PBE+D3 gives cubic RbBr in #225 (in the KBr lattice) an electron effective mass of 0.37 m_e.
PBE predicts that orthorhombic NbTaO5 in #26 (-2.25% equibiaxial strain in (001)) has a hole mass (harmonic mean over directions) of 4.197 m_e.
PBE predicts that rhombohedral ordered ScIn0.5Al0.5O3 in #146 has a formation energy of -2.86 eV/atom.
r2SCAN predicts that trigonal ZrSSe in #156 has an electron effective mass of 0.62 m_e.
GFN1-xTB (tight binding) predicts that Mo3ReS8 in Pmm2 (+3% uniaxial strain along [100], other dimensions held) (remark: doubtful: it relaxed to a cell whose proportions differ from the given one's by over 8%) has a density of states within about 0.4 eV of the Fermi level of 0.226 states/eV per atom, an energy relative to the unstrained cell of 6.551 meV/atom and a uniaxial stress, positive in tension of 3.800 GPa.
LDA gives cubic InAu2La in #225 (in the TbAu2In lattice) a density of states within about 0.2 eV of the Fermi level of 0.431 states/eV per atom and a mean Fermi velocity of 7.599 10⁵ m/s.
rev-vdW-DF2 predicts that tetragonal AlMgSi in #129 has a volume of 18.1 Å³/atom.
HSE06@PBE gives scheelite-type MoCaO4 in #88 a theoretical band gap of 5.26 eV. When it is measured, the band gap is 4.5 eV (tetragonal scheelite, single crystal, optical absorption).